Task: estimate the DFT-PBEsol result for orthorhombic FeNiB<sub>2</sub> in Amm2 ([010] axis strained uniaxially by -2%).
Answer: net magnetization 0.18 μB per atom

Q: What does DFT-PBEsol give for Hg2SSe in P3m1 (+1% uniaxial strain along [0001])?
A: The strain energy E<sub>s</sub> is 0.495 meV atom⁻¹ and the σ<sub>uniaxial</sub> (tensile > 0) is 0.634 GPa.

Q: What does LAK give for tetragonal MgLa<sub>2</sub>Ge<sub>2</sub> in P4/mbm (at the lattice parameters of MgY<sub>2</sub>Ge<sub>2</sub>)?
A: The calculated band gap E<sub>g</sub> is 0.00 eV.

Task: estimate the DFT-PBEsol result for VO2 in I4/mmm (spins alternating (001) planes).
Answer: average volume per atom 23.1 Å^3/atom
As measured, VO2 (P21/c) has a volume of 9.84 Å³/atom (diffraction).

Task: estimate the B3LYP result for trigonal Hf<sub>2</sub>S<sub>3</sub>Se in P3m1.
Answer: calculated band gap E<sub>g</sub> 1.74 eV

Q: What does DFT-PBEsol give for a sheet of HfTi2Se6 (+1.2% uniaxial strain in its plane, at right angles to a shortest lattice vector)?
A: The work function φ is 5.29 eV.

Task: estimate the PET-OMat-S (machine-learned potential) result for trigonal Li<sub>2</sub>FeP<sub>2</sub>S<sub>6</sub> in P312.
Answer: enthalpy of formation -0.59 eV atom⁻¹

Q: What does HSE06@PBE give for rhombohedral InGaSSe in R3m?
A: The calculated E<sub>g</sub>^dir is 1.204 eV.

Task: estimate the DFT-PBE result for tetragonal In<sub>2</sub>SbP in P-4m2.
Answer: density ρ 5.085 g/cm^3, mean nearest-neighbor separation 2.684 Å, a 4.449 Å, length of lattice vector c 6.309 Å and average nearest-neighbor distance at the 4-coordinate Sb site 2.821 Å

Task: estimate the DFT (LDA) result for TiMn2 in P63/mmc (+2% biaxial strain in the (0001) plane).
Answer: DOS within ~0.4 eV of E<sub>F</sub> 1.310 states/eV per atom, strain energy E<sub>s</sub> 11.02 meV atom⁻¹ and avg. in-plane stress (+ = tension) 6.972 GPa

Q: What does WC give for trigonal Fe<sub>3</sub>Mn<sub>6</sub>GeSi<sub>2</sub> in P-3m1 (-2.25% isotropic strain within the (0001) plane)?
A: The net magnetization is 0.54 μB per atom.

Q: What does DFT-PBE give for monoclinic Ge<sub>2</sub>STe in Cm?
A: The CBM effective mass is 0.20 mₑ.